First-principles data

* ZrPd2P2 (P-3m1, no. 164): hybrid DFT (HSE06) (remark: doubtful: it includes the strain energy of another functional's geometry) formation energy -0.96 eV/atom
* Cd3ZnS2Te2 (P3m1, no. 156): hybrid DFT (HSE06) formation energy -0.67 eV/atom
* YTi2AlC (P4/mmm, no. 123): DFT-LDA formation energy -0.44 eV/atom
* Ra2MgSeO6 (Fm-3m, no. 225): DFT (PBEsol) formation energy -2.02 eV/atom
* Zr8AgAuGa2 (P422, no. 89): WC (remark: doubtful: it includes the strain energy of another functional's geometry) formation energy -0.32 eV/atom
* BaPdNiAl (R3m, no. 160): DFT (r2SCAN) formation energy -0.50 eV/atom
* InGaAsBi (I2_12_12_1, no. 24): DFT (PBEsol) formation energy -0.05 eV/atom
* Li3Ag3Sb2O8 (R3, no. 146): MACE-MPA-0 (machine-learned potential) formation energy -1.23 eV/atom
* KLiCdO2 (P3m1, no. 156): RPA@r²SCAN formation energy -1.50 eV/atom
* ZrSn2S3Se3 (R3): DFT-LDA (remark: doubtful: it includes the strain energy of another functional's geometry) formation energy -0.71 eV/atom
* Sc3AgAl2 (P4/mmm, no. 123): SevenNet-l3i5 (machine-learned potential) formation energy -0.43 eV/atom
* BaPdAgZn (R3m): DFT (PBEsol) formation energy -0.38 eV/atom
* RbICl2 (P6_3/mmc, no. 194): DFT-LDA formation energy -1.32 eV/atom [observed: RbICl2 (Pnma): formation enthalpy -491.3 kJ/mol, or -1.273 eV/atom (powder, reaction calorimetry with aqueous silver nitrate)]
* Ba6SSe3Te2 (C2/m, no. 12): PET-OMAD-S+D3(BJ) (machine-learned potential) formation energy -1.97 eV/atom
* TaVSi (Imma, no. 74): WC (remark: doubtful: it includes the strain energy of another functional's geometry) formation energy -0.50 eV/atom
* ZrWB4 (Immm, no. 71): DFT-LDA formation energy -0.64 eV/atom
* Sr2Pb3GeSb3As (Cm, no. 8): LAK (remark: doubtful: it includes the strain energy of another functional's geometry) formation energy -0.47 eV/atom
* Pb5S4Te (R-3m, no. 166): hybrid DFT (HSE06) formation energy -0.54 eV/atom
* Zn2NiSi (P6_3/mmc, no. 194): DFT (r2SCAN) formation energy -0.19 eV/atom
* AgLaCuGa2 (I-4m2, no. 119): hybrid DFT (HSE06) (remark: doubtful: it includes the strain energy of another functional's geometry) formation energy -0.45 eV/atom
* Sc2ZrAlC (P4/mmm, no. 123): DFT (r2SCAN) formation energy -0.72 eV/atom
* ScPdAs (F-43m): DFT (r2SCAN) formation energy -1.16 eV/atom
* TaSi2C3 (P6_3mc, no. 186): MACE-MPA-0 (machine-learned potential) formation energy -0.05 eV/atom
* SrCaAgAs (F-43m, no. 216): DFT (PBEsol) formation energy -0.70 eV/atom